{"compound": "Sc11Mg9Pt4", "space_group": "Cmmm", "method": "r²SCAN", "volume [Å³ per atom]": 21.5}
{"compound": "MnCo5Pt6", "space_group": "P2/m", "method": "r²SCAN", "volume [Å³ per atom]": 13.7}
{"compound": "Ac5W2O12", "space_group": "P1", "method": "r²SCAN+U", "volume [Å³ per atom]": 17.0}
{"compound": "CuSnSbS4", "space_group": "Imma", "method": "r²SCAN", "volume [Å³ per atom]": 21.8}
{"compound": "MnZn3", "space_group": "P6_3/mmc", "method": "r²SCAN", "volume [Å³ per atom]": 14.0, "experiment": "MnZn3 (Pm-3m): volume 14.38 Å³/atom (diffraction)"}
{"compound": "TaZn", "space_group": "Cmme", "method": "r²SCAN", "volume [Å³ per atom]": 16.1}
{"compound": "Rh3AuGe4", "space_group": "Pm", "method": "r²SCAN", "volume [Å³ per atom]": 15.9}
{"compound": "Li2AgCaF8", "space_group": "C2/m", "method": "r²SCAN", "volume [Å³ per atom]": 12.6}
{"compound": "Sr3AgGa", "space_group": "Cmcm", "method": "r²SCAN+rVV10", "volume [Å³ per atom]": 33.6}
{"compound": "Y2Zr3Ir2", "space_group": "C2/m", "method": "r²SCAN", "volume [Å³ per atom]": 23.1}
{"compound": "RbTe3", "space_group": "C2/m", "method": "r²SCAN+rVV10", "volume [Å³ per atom]": 39.4}
{"compound": "Sc5Co2Pt", "space_group": "I4/mcm", "method": "r²SCAN", "volume [Å³ per atom]": 18.6}
{"compound": "CoZn2", "space_group": "Cmcm", "method": "r²SCAN", "volume [Å³ per atom]": 12.4}
{"compound": "Ni2RhPt5", "space_group": "Pbam", "method": "r²SCAN", "volume [Å³ per atom]": 14.1}
{"compound": "RaCuCmO2(BO3)", "space_group": "P4bm", "method": "r²SCAN+U", "volume [Å³ per atom]": 13.1}
{"compound": "Sr2MgPuO6", "space_group": "P2_1/c", "method": "r²SCAN", "volume [Å³ per atom]": 13.5}